- rhombohedral Hg5S3Te2 in R3m, No. 160: Stillinger-Weber (force field) (remark: without LO-TO splitting) top optical phonon 335 cm⁻¹
- monoclinic Zn8S2Se3Te3 in Pm, No. 6, -4.5% biaxial strain in the (001) plane, other dimensions held: PBE0@PBE calculated smallest direct gap 2.017 eV
- hexagonal TlBi2 in P6/mmm, No. 191: PET-OMAD-S (machine-learned potential) volume 30 Å³ per atom
- trigonal Ga2AlP3 in P3m1, No. 156: GGA-PBEsol mean electron mass 0.36 electron masses
- tetragonal LiBiO2 in P4mm, No. 99, +3% biaxial strain in the (100) plane: vdW-DF2 volume 16 Å³ per atom [measured: unstrained LiBiO2 (Ibam): volume 14.51 Å³/atom (diffraction)]
- VMo2S6, sheet: GGA-PBEsol calculated band gap 0.0 eV
- orthorhombic In2NP in Pmc21, No. 26, -2% uniaxial strain along [100]: GGA-PBEsol lattice constant a 3.753 Å, lattice constant b 6.700 Å, lattice constant c 6.287 Å, density 5.769 g/cm³, mean distance to the nearest neighbour 2.261 Å, shortest distance from In to its first shell of neighbours 2.173 Å
- Ta3NbO8 in P2/m: GGA-PBE calculated band gap 0.0 eV
- trigonal AuCuSb2 in P-3m1, No. 164: PET-OMat-S (machine-learned potential) elastic constant C44 18.85 GPa, Poisson's ratio (Hill average) 0.389, longitudinal speed of sound in a polycrystal 3.278 km/s, transverse speed of sound in a polycrystal 1.395 km/s, elastic Debye temperature 167.4 K
- orthorhombic Mn2AuAl in Pmmm, No. 47, -0.75% biaxial strain in the (001) plane: r²SCAN density of states within about 0.2 eV of the Fermi level 0.604 states/eV per atom, mean Fermi velocity 3.788 10⁵ m/s, spin polarisation near the Fermi level -45.04 %, largest spin moment on one atom 3.534 μB
- A15 Cr3Si, at 8 GPa: optB88-vdW density of states within about 0.2 eV of the Fermi level 0.686 states/eV per atom
- Sn2SiS6, 2D form: HSE electron affinity 5.1 eV
- monoclinic MgZnSi2N4 in P21, No. 4, -4.5% uniaxial strain along [001]: GGA-PBE mean electron mass 0.35 electron masses
- tetragonal ScGaN2 in P4/mmm, No. 123, +1.6% uniaxial strain along [110]: GGA-PBE lattice constant a 3.135 Å, lattice constant c 4.422 Å, density 5.453 g/cm³, mean distance to the nearest neighbour 2.195 Å, shortest distance from Sc to its first shell of neighbours 2.195 Å, longest distance from Sc to its first shell of neighbours 2.238 Å
- monoclinic MgCd5S3Te3 in Pm, No. 6: mBJ calculated smallest direct gap 1.765 eV
- monoclinic HfO2 in P21/c, No. 14, +5.4% shear strain between [100] and [010]: PET-OMat-S (machine-learned potential) energy relative to the unstrained cell 13.69 meV/atom, shear stress 6.827 GPa
- TaW6 in Fmmm, +1% biaxial strain in the (010) plane: SevenNet-l3i5 (machine-learned potential) energy relative to the unstrained cell 3.508 meV/atom, mean in-plane stress, positive in tension 3.394 GPa
- hexagonal La5Pb3 in P63/mcm, No. 193: MACE-MPA-0 (machine-learned potential) volume 35 Å³ per atom
- monoclinic ScInSi2O7 in C2, No. 5: GGA-PBEsol volume 12 Å³ per atom
- TaSiC2 in P3m1, -2.4% biaxial strain in the (0001) plane: GGA-PBEsol strain normal to the (0001) plane 1.340 %
- hexagonal InVTe4 in P-6m2, No. 187, spins ferromagnetic: r²SCAN+rVV10 (remark: doubtful: it includes the strain energy of another functional's geometry) energy of formation -0.2 eV per atom
- fct FePt, +1% biaxial strain in the (001) plane: GGA-PBEsol (remark: without LO-TO splitting) top optical phonon 237 cm⁻¹
- rhombohedral Ge3Si3N8 in R3, No. 146, -3% biaxial strain in the (0001) plane: PBE0@PBE calculated smallest direct gap 5.744 eV
- orthorhombic GeSiCSn in Pmm2, No. 25, at 4 GPa: GGA-PBE volume 18 Å³ per atom
- HfZrS4, sheet, +2% biaxial strain in its plane: HSE06@PBE ionization potential 7.0 eV
- triclinic In3As2Sb in P1, No. 1, +2.25% biaxial strain in the (010) plane: GGA-PBEsol (remark: doubtful: it relaxed to a cell whose proportions differ from the given one's by over 8%) energy relative to the unstrained cell 9.164 meV/atom, mean in-plane stress, positive in tension 2.121 GPa
- rhombohedral Zr6CN3 in R3, No. 146, +2.25% uniaxial strain along [0001]: LDA density of states within about 0.2 eV of the Fermi level 0.633 states/eV per atom
- B2 TiRu: r²SCAN+rVV10 volume 14 Å³ per atom [measured: volume 14.47 Å³/atom (diffraction)]
- tetragonal NbP in I41md, No. 109: r²SCAN shear modulus (Hill average) 113.5 GPa, Young's modulus (Hill average) 285.1 GPa, elastic constant C11 342.5 GPa, elastic constant C12 152.1 GPa, elastic constant C13 126.3 GPa, elastic constant C33 277.5 GPa [measured: C11 350 GPa (tetragonal non-centrosymmetric, single crystal, 77 K, ultrasound pulse-echo), C33 280 GPa (tetragonal, 1.8 K, ultrasound pulse-echo with density)]
- rock-salt ScN in Fm-3m: GGA-PBEsol density 4.399 g/cm³, mean distance to the nearest neighbour 2.233 Å, lattice constant a 4.465 Å, mean distance from the Sc site to its 6 nearest neighbours 2.233 Å [measured: density 4.21 g/cm³ (cubic, theoretical density), a = 4.51 Å (rock-salt)]
- monoclinic Zr3Mn8Zn in Cm, No. 8: GGA-PBE energy of formation -0.1 eV per atom
- tetragonal YNbO4 in P-421m, No. 113: PW91 hole mass (harmonic mean over directions) 2.401 m_e